Computed values

## monoclinic Ca2 O6 Rh1 Ru1 [C2/m]
r²SCAN results
remark: doubtful
average DOS within approximately ±0.2 eV of the Fermi level: 0.618 states/eV per atom

## Ca2PbBiO6 [R3]
mTASK results
average DOS within approximately ±0.2 eV of the Fermi level: 0.161 states/eV per atom

## Mn2B2Al MAB phase
GGA-PBEsol results
average DOS within approximately ±0.2 eV of the Fermi level: 0.535 states/eV per atom
DOS spin polarization near E_F: 21.09 %
maximum local spin moment: 0.352 μB
experiment: ordered moment = 0.71 μB (for Mn, 1.6 K, neutron powder diffraction)

## tetragonal Co1 Mo2 [I4/mcm]
DFT-LDA results
average DOS within approximately ±0.2 eV of the Fermi level: 1.098 states/eV per atom